{"compound": "triclinic Li2HPS4", "space_group": "P1", "system": "-1% uniaxial strain along [100]", "method": "r2SCAN", "energy relative to the unstrained cell [meV/atom]": 0.179, "uniaxial stress, positive in tension [GPa]": -0.269}
{"compound": "orthorhombic Ru3Al2Si", "space_group": "Cmmm", "system": "+4.5% biaxial strain in the (100) plane", "method": "PBEsol", "volume [Å³/atom]": 13.6}
{"compound": "Pb2NiF6", "space_group": "P-3m1", "method": "MN15", "largest spin moment on one atom [μB]": 1.751}
{"compound": "trigonal Cd2MgSSe2", "space_group": "P-3m1", "method": "r2SCAN", "formation energy [eV/atom]": -0.93}
{"compound": "Ru3CuPtNi7", "space_group": "Pmmm", "method": "vdW-DF2", "remark": "doubtful: it includes the strain energy of another functional's geometry", "formation energy [eV/atom]": 0.28}
{"compound": "rhombohedral ordered Zr0.5Ti0.5SeHBr", "space_group": "R3m", "system": "-0.75% biaxial strain in the (0001) plane", "method": "HSE06+D3", "lattice constant a [Å]": 3.451, "lattice constant c [Å]": 41.30, "density [g/cm³]": 5.365, "mean distance to the nearest neighbour [Å]": 2.325, "shortest distance from Se to its first shell of neighbours [Å]": 2.575, "longest distance from Se to its first shell of neighbours [Å]": 2.706}
{"compound": "cubic NbMoF6", "space_group": "Fm-3m", "method": "PBEsol", "volume [Å³/atom]": 16.8}
{"compound": "La4IrRh3Au2", "space_group": "Cm", "system": "+2.25% uniaxial strain along [100]", "method": "vdW-DF3-opt1", "density of states within about 0.2 eV of the Fermi level [states/eV per atom]": 0.683}
{"compound": "orthorhombic MgTiZnGa", "space_group": "Pmmm", "method": "PET-OMat-S (machine-learned potential)", "bulk modulus [GPa]": 83}
{"compound": "h-BN", "space_group": "P63/mmc", "system": "+0.5% uniaxial strain along [1-100]", "lab value": "unstrained BN (P63/mmc): volume 9.04 Å³/atom (diffraction)", "method": "rev-vdW-DF2", "volume [Å³/atom]": 9.0}
{"compound": "tetragonal AlPd6Te", "space_group": "P4/mmm", "system": "on the lattice of ScPd6Te", "method": "r²SCAN-L", "density of states within about 0.2 eV of the Fermi level [states/eV per atom]": 0.659}
{"compound": "hexagonal Zr6PdSe2", "space_group": "P-62m", "system": "at 15 GPa", "method": "r²SCAN+SOC", "density of states within about 0.2 eV of the Fermi level [states/eV per atom]": 0.476}
{"compound": "Ti2WCu6", "space_group": "P6/mmm", "system": "at 4.5 GPa", "method": "rVV10", "density of states within about 0.2 eV of the Fermi level [states/eV per atom]": 0.361}
{"compound": "rhombohedral CaZnCdWO6", "space_group": "R3", "method": "SCAN", "median energy of the optical transitions [eV]": 7.383}
{"compound": "trigonal RaAs2O6", "space_group": "P-31m", "system": "+1.6% uniaxial strain along [1-100]", "method": "r2SCAN", "remark": "doubtful", "hole mass (harmonic mean over directions) [m_e]": 2.276}
{"compound": "tetragonal Hf4NbGa3", "space_group": "I4/mmm", "method": "r2SCAN", "density of states within about 0.2 eV of the Fermi level [states/eV per atom]": 0.312}
{"compound": "ordered SnSe0.5Te0.5", "system": "freestanding sheet, +2% biaxial strain in its plane", "method": "HSE12s", "ionization potential [eV]": 4.76}
{"compound": "VPt3", "space_group": "Pm-3m", "system": "+1% biaxial strain in the (001) plane", "method": "LDA (VWN)", "calculated band gap [eV]": 0.00}
{"compound": "monoclinic PbCdSSe", "space_group": "Cm", "method": "MACE-MPA-0 (machine-learned potential)", "remark": "without LO-TO splitting", "highest zone-center phonon [cm-1]": 238}
{"compound": "tetragonal Zr2Ti2BiSb", "space_group": "I4mm", "method": "SevenNet-0 (machine-learned potential)", "remark": "without LO-TO splitting", "highest zone-center phonon [cm-1]": 222}
{"compound": "NbPt2", "space_group": "Fd-3m", "method": "PET-OMat-S (machine-learned potential)", "formation energy [eV/atom]": -0.31}
{"compound": "WZrS4", "space_group": "Cmm2", "method": "rev-vdW-DF2", "formation energy [eV/atom]": -1.13}
{"compound": "L12 PtNi3", "space_group": "Pm-3m", "system": "+3% uniaxial strain along [110], other dimensions held", "method": "PBEsol", "density of states within about 0.2 eV of the Fermi level [states/eV per atom]": 1.609, "mean Fermi velocity [10⁵ m/s]": 2.552, "spin polarisation near the Fermi level [%]": -68.38, "largest spin moment on one atom [μB]": 0.774, "energy relative to the unstrained cell [meV/atom]": 11.21, "uniaxial stress, positive in tension [GPa]": 10.46}
{"compound": "cubic ordered Cs0.75Na0.25NbO3", "space_group": "Im-3m", "method": "HSE06", "density [g/cm³]": 6.128, "mean distance to the nearest neighbour [Å]": 2.195, "lattice constant a [Å]": 8.113, "mean distance from the Cs site to its 12 nearest neighbours [Å]": 2.882}